Calculated properties

Compound & Symmetry & Case & Theory & Remark & Result & measured \\
\hline
ScRuNiGa & F-43m & on the lattice of ScRuNiAl & GAM & - & lowest optical phonon at the zone centre (negative if imaginary) 200.6 cm⁻¹ & - \\
stannite Cu₂ZnSnSe₄ & - & +1% biaxial strain in the (110) plane & r2SCAN & without LO-TO splitting & highest zone-center phonon frequency 225 cm-1 & unstrained Cu2ZnSnSe4 (I-4): highest zone-centre phonon = 236 cm⁻¹ (powder, Raman) \\
NiCo2Al3 & P4/mmm & - & PBEsol & - & density of states within about 0.2 eV of the Fermi level 0.594 states/eV per atom & - \\
monoclinic Ba₂SrMg₂P₄ & C2/m & - & HSE06 & - & theoretical smallest direct gap 0.940 eV & - \\
cubic CoSnSi & F4̄3m & - & r2SCAN & - & volume 15.9 Å³/atom & - \\
PdCu7 & Fm-3m & - & r2SCAN & - & density of states within about 0.2 eV of the Fermi level 0.275 states/eV per atom & - \\
tetragonal ordered In₀.₂₅Ga₀.₂₅Al₀.₅Sb & P4̄2m & - & PBEsol & - & lowest optical phonon at the zone centre (negative if imaginary) 41.50 cm⁻¹ & - \\
rhombohedral Nb₂Ni₃Co & R3̄m & at 10 GPa & PET-MAD-S 1.6 (machine-learned potential) & - & volume 12.1 Å³/atom & - \\
orthorhombic ordered Ta₀.₅Nb₀.₅As₀.₂₅Sb₀.₇₅ & Pmm2 & - & r2SCAN & - & lowest optical phonon at the zone centre (negative if imaginary) 52.00 cm⁻¹ & - \\
monoclinic MgHg₂S₃ & Cc & +3.6% uniaxial strain along [010] & r2SCAN+rVV10 & - & energy relative to the unstrained cell 4.267 meV/atom; uniaxial stress, positive in tension 1.567 GPa & - \\
tetragonal ordered Ti₂Ge₀.₅Si₀.₅ & I422 & - & PBEsol & - & elastic constant C33 289.6 GPa; elastic constant C44 126.9 GPa; Drude plasma energy (mean over directions) 3.157 eV; Drude plasma energy (in the basal plane) 2.650 eV; Drude plasma energy (along c) 3.982 eV; resistivity times mean free path, ρλ (mean over directions) 18.42 10⁻¹⁶ Ω m² & - \\
FePb2 & I4/mcm & - & HISS & - & theoretical band gap 0.00 eV & - \\
rhombohedral ordered Cd₀.₄Zn₀.₆S₀.₄Te₀.₆ & R3m & +0.8% biaxial strain in the (0001) plane & PBEsol & - & lowest optical phonon at the zone centre (negative if imaginary) 24.56 cm⁻¹ & - \\
La5AuS8 & I-4 & - & PBEsol & without LO-TO splitting & highest zone-center phonon frequency 284 cm-1 & - \\
monoclinic Sc₅InN₆ & P2/m & - & HSE06 & - & volume 11.5 Å³/atom & - \\
orthorhombic FeRuAl₄ & Cmmm & - & r2SCAN & - & density of states within about 0.4 eV of the Fermi level 0.242 states/eV per atom; shear modulus (Hill average) 130.4 GPa; Young's modulus (Hill average) 313.0 GPa; highest zone-centre vibration of the computed cell 466.8 cm⁻¹; energy of mixing from RuAl2 and FeAl2 in the I4/mmm structure 17.01 meV/atom; Poisson's ratio (Hill average) 0.200 & - \\
rhombohedral NbW₆ & R3̄m & - & MACE-MPA-0 (machine-learned potential) & - & elastic constant C44 156.2 GPa; Poisson's ratio (Hill average) 0.325; longitudinal speed of sound in a polycrystal 5.561 km/s; transverse speed of sound in a polycrystal 2.833 km/s; elastic Debye temperature 372.8 K & - \\
tetragonal LaRu₂SiAs & I4mm & - & optB88-vdW & - & density of states within about 0.2 eV of the Fermi level 0.443 states/eV per atom & - \\
monoclinic Rb₂ZrClI₃Br₂ & Cm & - & r2SCAN & - & mean distance from Rb to its 10 nearest neighbours 3.858 Å & - \\
hexagonal BaGa₂Sn₃ & P6/mmm & - & r2SCAN & - & lattice constant a 6.461 Å; lattice constant c 4.687 Å; density 6.203 g/cm³; mean distance to the nearest neighbour 3.118 Å & - \\
TeF6 & Im-3m & at 8 GPa & rVV10 & - & lowest optical phonon at the zone centre (negative if imaginary) -131.7 cm⁻¹ & - \\
Ca2Ag3Ga & Cm & - & PBEsol & - & longitudinal speed of sound in a polycrystal 3.731 km/s; transverse speed of sound in a polycrystal 1.765 km/s; elastic Debye temperature 211.7 K & - \\
trigonal ordered Ga₀.₂₅Al₀.₇₅N & P3m1 & +0.75% uniaxial strain along [0001] & DSH & - & theoretical smallest direct gap 5.283 eV & Ga0.25Al0.75N (alloy, wurtzite, P63mc): band gap = 5.25 eV (film, 300 K, deep-UV photoluminescence) \\
cubic Cu & Fm3̄m & - & PBEsol & - & density of states within about 0.2 eV of the Fermi level 0.296 states/eV per atom; mean Fermi velocity 10.96 10⁵ m/s; shear modulus (Hill average) 58.58 GPa; Young's modulus (Hill average) 157.1 GPa; elastic constant C11 204.4 GPa; elastic constant C12 144.6 GPa & shear modulus = 44 GPa (fcc), Young's modulus = 120 GPa (293 K, soft), C11 = 176 GPa (single crystal, 0 K), C12 = 122.1 GPa (fcc) \\